TmHg in Pm-3m by PBE+D3+U → V/N 25.4 Å^3/atom; vs experimental value: volume 23.96 Å³/atom (diffraction)
GaAlSbBi in P3m1, +1.5% biaxial strain in the (0001) plane by WC → V/N 30.9 Å^3/atom
PdPtTe2 in P-3m1, uniaxial strain ε = +2.4% along [1-100] by PBEsol → V/N 21.2 Å^3/atom
HfWN2 in P-6m2 by PBEsol → V/N 10.8 Å^3/atom
Pb3HfNb2O9 in Cmmm, (001) in-plane biaxial strain of -1% by PET-OMat-S (machine-learned potential) → V/N 13.9 Å^3/atom
ScGa3N4 in Pm-3m, +1% biaxial strain in the (110) plane by SevenNet-l3i5 (machine-learned potential) → V/N 10.5 Å^3/atom
cubic perovskite barium zirconate, uniaxial strain ε = -1.2% along [111] by PET-MAD-S 1.6 (machine-learned potential) → V/N 14.8 Å^3/atom; vs experimental value: unstrained BaZrO3 (Pm-3m): volume 14.73 Å³/atom (diffraction)
LuAP in P6_3/mmc, (10-10) in-plane biaxial strain of -1.5% by PBEsol → V/N 11.1 Å^3/atom
B2 ScMg in Pm-3m by PET-OMat-S (machine-learned potential) → V/N 23.3 Å^3/atom
PbB2GeO6 in R-3 by PBE → V/N 11.5 Å^3/atom
ordered Zn0.5Cd0.5Te in P-4m2, (001) in-plane biaxial strain of +3.6% by LDA → V/N 30.2 Å^3/atom
Na2PtH6 in Fm-3m, (001) in-plane biaxial strain of +1% by rVV10 → V/N 10.8 Å^3/atom
Ga3P2As in P3m1 by r2SCAN → V/N 21.3 Å^3/atom
Cu2In2Se3S in C2, +1.6% uniaxial strain along [010] by SevenNet-l3i5+D3(BJ) (machine-learned potential) → V/N 23.6 Å^3/atom
Sb2MnO5 in Cmc2_1 by PBE+U → V/N 13.7 Å^3/atom
Hf3Si3N8 in C2 by MACE-MPA-0 (machine-learned potential) → V/N 11.8 Å^3/atom
GST124 in R3m by LDA → V/N 29.8 Å^3/atom
BaSrTi2O6 in P4/mmm, -1.5% uniaxial strain along [001] by PBE → V/N 12.5 Å^3/atom
α-quartz silica, (0001) in-plane biaxial strain of +0.75% by rigid-ion Morse (force field) → V/N 12.8 Å^3/atom; vs experimental value: unstrained SiO2 (P3221): volume 12.56 Å³/atom (298 K, diffraction)
CaCO3 in Pnma, +1.6% biaxial strain in the (001) plane by PBEsol → V/N 12.4 Å^3/atom; vs experimental value: unstrained CaCO3 (Pnma): volume 11.35 Å³/atom (diffraction)
CuAu-ordered copper indium telluride in P-4m2, pressurized to 2 GPa by PET-MAD-S 1.6 (machine-learned potential) → V/N 29.2 Å^3/atom; vs experimental value: CuInTe2 (I-42d) at ambient pressure: volume 29.33 Å³/atom (diffraction)
Li5VSi2O8 in C2 by PBE+U → V/N 10.9 Å^3/atom
ordered PtGe0.25Si0.75 in R3m by r2SCAN → V/N 15.2 Å^3/atom
ordered Si0.5Ge0.5 in I-4m2 by r2SCAN → V/N 21.5 Å^3/atom